* AgCd₂GaSe₃S [Cm, #8]: DFT (PBEsol) bulk modulus 58 GPa
* chalcopyrite CuGaTe2 [I-42d], +0.75% uniaxial strain along [001]: HSE06 hybrid DFT volume 27.7 Å³ per atom
* CdSiF₆ [R3̄, #148]: DD-r2SCANH+SOC calculated smallest direct gap 11.68 eV
* CrIrTe [Cmcm, #63]: r2SCAN+rVV10 density of states within about 0.2 eV of the Fermi level 0.350 states/eV per atom
* Ti₅MoAl₂C₄ [P3m1, #156]: HSE06 hybrid DFT calculated band gap 0.00 eV
* LiF [I4/mmm]: AFQMC cohesive energy 4.373 eV/atom; vs experimental value: LiF (Fm-3m): cohesive energy 852 kJ/mol (atomization energy of the solid, per formula unit)
* Ga₂AlN₃ [P3m1, #156]: DD-RSH-CAM calculated band gap 4.15 eV; vs experimental value: Ga2AlN3 (alloy, P63mc): band gap 4.09 eV (film, photoluminescence peak)
* WCuAl₂ [I4/mmm, #139]: DFT (PBEsol) density of states within about 0.2 eV of the Fermi level 0.974 states/eV per atom, mean Fermi velocity 2.269 10⁵ m/s, shear modulus (Hill average) 65.73 GPa, Young's modulus (Hill average) 174.5 GPa, elastic constant C11 226.6 GPa, elastic constant C12 169.9 GPa
* TiFeCoSi [F4̄3m, #216]: DFT-LDA calculated band gap 0.00 eV
* HfPdCuIn [F4̄3m, #216], biaxially strained by +1.5% in the (110) plane: DFT (PBEsol) volume 16.8 Å³ per atom
* ZrAu₃ [P6₃/mmc, #194]: r2SCAN+SOC formation energy -0.48 eV per atom
* TiMg [P4/nmm, #129]: PET-MAD-S 1.6 (machine-learned potential) lowest optical phonon at the zone centre (negative if imaginary) 131.9 cm⁻¹
* Hf3S3SeTe2 [P31m]: optB88-vdW volume 26.0 Å³ per atom
* Sc2GaN3 [C2/m]: DFT (PBEsol) formation energy -1.39 eV per atom
* ScZr₃ [P6̄m2, #187]: HSE06 hybrid DFT (remark: without LO-TO splitting) highest zone-center phonon 171 cm⁻¹
* Pd₆CuNiZn₄ [I4/mmm, #139]: OFR2 density of states within about 0.4 eV of the Fermi level 0.605 states/eV per atom
* BaCuGaSi₂ [I4̄m2, #119]: r2SCAN meta-GGA formation energy -0.31 eV per atom
* NbIn₃ [Fmmm, #69]: HSE12s calculated band gap 0.00 eV
* CuNi₂AuN [P4/mmm, #123]: AM05 volume 11.0 Å³ per atom
* Zr₂MoRh [Fm3̄m, #225]: optB88-vdW calculated band gap 0.00 eV
* BaAl₂ZrO₆ [P3̄m1, #164], constrained to the PbAl₂ZrO₆ lattice: B1WC calculated band gap 3.43 eV
* BiSb₃SeTe₅ [R3m, #160]: HSE06+D3(BJ) calculated band gap 0.43 eV
* La2MnCo3Ge4 [C222]: PET-OMat-S (machine-learned potential) formation energy -0.56 eV per atom
* rock-salt InAs [Fm3̄m, #225]: GFN1-xTB (tight binding) volume 19.5 Å³ per atom; vs experimental value: InAs (F-43m): volume 27.79 Å³/atom (diffraction)